Computed values

When SnGeSeS in Pm (1 + 1 superlattice) is calculated with GGA-PBE, the volume is 24.3 Å^3/atom.
When LaNi$_{2}$Ge$_{2}$ in #139 is calculated with PET-OMat-S (machine-learned potential), the volume is 17.5 Å^3/atom.
When CuRuRhNiAl$_{4}$ in #25 (1 + 1 superlattice) is calculated with GGA-PBEsol, the volume is 12.8 Å^3/atom.
We ran PET-OMAD-S (machine-learned potential) on Sc$_{4}$AlInN$_{6}$ in #47 (1 + 1 superlattice) and found that its volume is 11.0 Å^3/atom.
We ran r²SCAN on TiGeSi in #22 and found that its volume is 14.9 Å^3/atom.
We ran rev-vdW-DF2 on Sn2Ge2SSe3 in Pm (2 + 2 superlattice) and found that its volume is 24.9 Å^3/atom.
In the lab, Na2O (Fm-3m) shows a volume of 14.25 Å³/atom (diffraction). When Na$_{2}$O in #225 is calculated with MACE-MPA-0 (machine-learned potential), the volume is 14.6 Å^3/atom.
When SrCaH4 in P4/mmm (1 + 1 superlattice) is calculated with PET-OMat-S+D3(BJ) (machine-learned potential), the volume is 14.6 Å^3/atom.
When ordered Ti$_{2}$Al$_{0.5}$In$_{0.5}$N in #164 (2 + 2 superlattice) is calculated with r²SCAN, the volume is 13.7 Å^3/atom.
We ran GFN1-xTB (tight binding) on orthorhombic Al₄As₄GaInP₂ in Pmm2, orthorhombic (periodic 2/2 multilayer) and found that its volume is 22.4 Å^3/atom.
When ordered Al$_{0.5}$Ga$_{0.5}$As in #156 (3 + 3 superlattice) is calculated with GGA-PBEsol (remark: doubtful), the volume is 22.8 Å^3/atom.
When LaYO$_{3}$ in #156 is calculated with MACE-MPA-0 (machine-learned potential), the volume is 15.3 Å^3/atom.
We ran GGA-PBEsol on CoNiGe4 in P4/mmm and found that its volume is 14.8 Å^3/atom.
When BaAuBi (P63/mmc) is measured, the volume is 31.84 Å³/atom (diffraction). When BaAuBi in #194 is calculated with GGA-PBE, the volume is 33.9 Å^3/atom.
We ran DFT-LDA on Pt2NiPdGe4 in Pm (2 + 2 superlattice) and found that its volume is 15.2 Å^3/atom.
We ran DFT-LDA on ordered Mg$_{0.5}$Zn$_{0.5}$O in #123 and found that its volume is 9.2 Å^3/atom.
We ran GGA-PBEsol on WAl5 in P6322 and found that its volume is 15.2 Å^3/atom.
We ran PBE+D3(BJ) on MoSSe in #187 and found that its volume is 18.4 Å^3/atom.
Experiment gives LiBr (Fm-3m) a volume of 20.81 Å³/atom (diffraction). When rock salt LiBr is calculated with PET-MAD-S 1.6 (machine-learned potential), the volume is 20.5 Å^3/atom.
When PbCdSeTe in #160 is calculated with GGA-PBEsol, the volume is 28.5 Å^3/atom.
In experiments on Si (Fd-3m), the volume is 20.02 Å³/atom (300 K, diffraction). When diamond cubic Si in Fd-3m is calculated with Tersoff (force field), the volume is 20.0 Å^3/atom.
We ran MACE-MPA-0 (machine-learned potential) on In$_{3}$GaAl$_{2}$As$_{6}$ in #115 and found that its volume is 26.5 Å^3/atom.
We ran GGA-PBEsol on ZrNiGe half-Heusler and found that its volume is 16.4 Å^3/atom.
When In$_{2}$Al$_{2}$PNSb$_{2}$ in #156 (1 + 1 superlattice) is calculated with MACE-MPA-0 (machine-learned potential), the volume is 25.4 Å^3/atom.
When ordered GaP$_{0.75}$As$_{0.25}$ in #38 is calculated with GFN1-xTB (tight binding), the volume is 22.8 Å^3/atom.
In experiments on CsSnI3 (Pnma), the volume is 43.59 Å³/atom (300 K, diffraction). We ran GGA-PBE on α-CsSnI$_{3}$ and found that its volume is 50.1 Å^3/atom.
We ran MACE-MPA-0 (machine-learned potential) on InScGaAlO$_{6}$ in #146 (1 + 1 superlattice) and found that its volume is 10.9 Å^3/atom.
When MoWSi2C4 in P3m1 (2 + 2 superlattice) is calculated with MACE-MPA-0 (machine-learned potential), the volume is 11.6 Å^3/atom.
We ran GGA-PBE on Al2B2N2AsP in P3m1 (2 + 2 superlattice) and found that its volume is 12.1 Å^3/atom.
We ran SevenNet-l3i5 (machine-learned potential) on KLiTaNbO6 in R3 (2 + 2 superlattice) and found that its volume is 13.1 Å^3/atom.
When Mn$_{2}$CoNiSi$_{2}$ in #187 (1 + 1 superlattice) is calculated with PET-OMat-S (machine-learned potential), the volume is 11.4 Å^3/atom.
When CoPtNi in Imm2 is calculated with EAM (force field), the volume is 12.0 Å^3/atom.